Formula; Symmetry; Functional; Atomic volume [Å3/atom]; experimental value
NiGeTeO6; P312; r²SCAN+U; 10.6; -
LaAu4In2; No. 139; r2SCAN; 21.2; -
In5P3S3; No. 25; r²SCAN+rVV10; 26.2; -
La3Ni3Ga; No. 63; r2SCAN; 21.2; -
Fe10AlB3; No. 225; r2SCAN; 10.8; -
quaternary Heusler MnCoNiSn; No. 216; r2SCAN; 13.8; -
Cu6TaNbTe8; No. 115; r2SCAN; 26.5; -
HfTa2N; No. 129; r2SCAN; 15.1; -
iron trigallide (FeGa3); No. 136; r2SCAN; 15.5; volume = 16.12 Å³/atom (diffraction)
Ti8ON3; Immm; r2SCAN; 12.2; -
AcVO3; Pm-3m; r2SCAN; 12.4; -
La2ZrO5; No. 62; r2SCAN; 15.7; -
Zr3Sb; I-4; revTPSS; 22.8; -
TiMoAl6; No. 123; r2SCAN; 15.1; -
In8SbAs7; No. 216; r²SCAN+rVV10; 28.9; -
Ag2InGaTe4; No. 82; r2SCAN; 32.4; -
CdTeI; No. 12; r²SCAN+rVV10; 37.0; -
NaCa4B3N6; No. 229; r2SCAN; 13.4; -
Zr4MoZn3; Im-3m; r2SCAN; 18.5; -
Li2Tl; Cmcm; r2SCAN; 18.9; -
dihafnium silicide (Hf2Si); No. 140; r2SCAN; 18.5; -
Ni2MnTe3; P21/m; r2SCAN; 23.4; -
ZnSc3N2; No. 194; r2SCAN; 14.3; -
calcium chromate (CaCrO4); No. 141; r²SCAN+rVV10; 13.4; volume = 13.89 Å³/atom (diffraction)